Ga2AlN3 (P3m1), +2.4% uniaxial strain along [0001] by DFT-PBEsol => mean ε_trans -0.379 %
AlInN2 (P3m1, #156) by DFT (LDA) (remark: doubtful: it includes the strain energy of another functional's geometry) => relative energy E_rel (reference: I-42d structure) 89.90 meV per atom
PbSn2Si (R3m, #160) by DFT-PBEsol => volume per atom 32.3 Å^3/atom
PbCsBr2I (P4/mmm, #123), +0.8% isotropic strain within the (100) plane by DFT-PBEsol => volume per atom 44.1 Å^3/atom
β-trilithium nitride by DFT (LDA) => a-axis length 3.458 angstrom, c lattice constant 6.160 angstrom, density 1.813 g/cm³, mean nearest-neighbour (NN) spacing 2.007 angstrom, shortest Li–neighbor distance in the first coordination shell 1.996 angstrom, distance from lithium to the furthest atom in its first coordination sphere 2.261 angstrom; vs observed: a = 3.552, c = 6.311 Å (powder, 293 K); Li3N (hexagonal, P6/mmm): density = 1.27 g/cm³ (298 K)
Hf2ZrGe3N8 (P1), on the lattice of Hf2ZrSi3N8 by HSE06@PBE => calculated lowest direct bandgap 3.646 eV
cubic spinel cobalt ferrite by PBE+U => volume per atom 11.0 Å^3/atom
Zr3HfO8 (Pmm2), +2% uniaxial strain along [001] by DFT-r2SCAN => orientationally averaged effective hole mass (harmonic average) 1.303 mₑ, strain energy Es 3.532 meV per atom, uniaxial stress σ (positive in tension) 5.287 GPa
gallium(III) antimonide, in the unit cell of InSb by PET-OMat-S (machine-learned potential) => polycrystalline longitudinal sound velocity 3.181 km/s, S-wave velocity of the polycrystalline material 2.201 km/s, ΘD (elastic) 214.9 K; vs observed: unstrained GaSb (cubic, F-43m): Debye temperature = 269 K (300 K)
tetragonal Pb2CsCl5, under 3 GPa by DFT-PBEsol => volume per atom 26.0 Å^3/atom; vs observed: Pb2CsCl5 (I4/mcm) at ambient pressure: volume = 30.19 Å³/atom (223 K, diffraction)
AlGaScN3 (Cc, #9) by vdW-DF2 => volume per atom 12.9 Å^3/atom
Mg2GeSiO6 (R3, #146), +0.5% isotropic strain within the (0001) plane by rigid-ion Morse (force field) => volume per atom 9.7 Å^3/atom